Simulation summary

Ti3Mo3Al2C4 (P3m1), Sn substituting for Al (next to 6 Al and 6 Mo), 12.5% Sn
functional: r2SCAN meta-GGA
lattice parameter a: 3.021 angstrom
lattice parameter c: 18.68 angstrom
⟨d⟩ from the doped site to its 12 NNs: 2.928 angstrom
change in average atomic volume: 0.896 %

PtCoAl4 (I422)
functional: DFT (PBE)
lattice parameter a: 5.939 angstrom
lattice parameter c: 5.207 angstrom
ρ: 6.546 g/cc
average distance from each atom to its closest neighbor: 2.553 angstrom
average bond length from Pt to its 10 closest atoms: 2.563 angstrom

Al15SnTe4Se4S8 (P3m1)
functional: PBE+D3(BJ)
lattice parameter a: 7.445 angstrom
lattice parameter c: 16.13 angstrom

Y2Sc2AlPN4 (Imm2)
functional: DFT (PBEsol)
lattice parameter a: 3.427 angstrom
lattice parameter b: 4.537 angstrom
lattice parameter c: 18.31 angstrom
ρ: 4.452 g/cc
average distance from each atom to its closest neighbor: 2.205 angstrom
closest atom–atom distance: 2.031 angstrom

spherocobaltite (CoCO3)
functional: DFT (PBE)
lattice parameter a: 4.686 angstrom
lattice parameter c: 15.06 angstrom
experiment: a = 4.662, c = 14.955 Å (powder, X-ray diffraction)

ZrWC (P3m1), substitutional Mo on the Zr site, 1 of 9 replaced
functional: DFT (PBE)
lattice parameter a: 3.137 angstrom
lattice parameter c: 5.025 angstrom
⟨d⟩ from the doped site to its 3 NNs: 2.182 angstrom
change in average atomic volume: -1.557 %

Ta3Nb5N8 (P3m1), C substituting for N (site 7 of 8), 12.5% C
functional: DFT (PBEsol)
lattice parameter a: 2.943 angstrom
lattice parameter c: 22.87 angstrom
⟨d⟩ from the doped site to its 6 NNs: 2.213 angstrom
change in average atomic volume: 0.671 %

NbN (Amm2), substitutional Ta on the Nb site, 25% Ta-doped, under -1.2% (10-10) epitaxial strain
functional: DFT (PBE)
lattice parameter a: 2.846 angstrom
lattice parameter b: 2.924 angstrom
lattice parameter c: 5.161 angstrom
⟨d⟩ from the doped site to its 6 NNs: 2.214 angstrom
change in average atomic volume: -0.044 %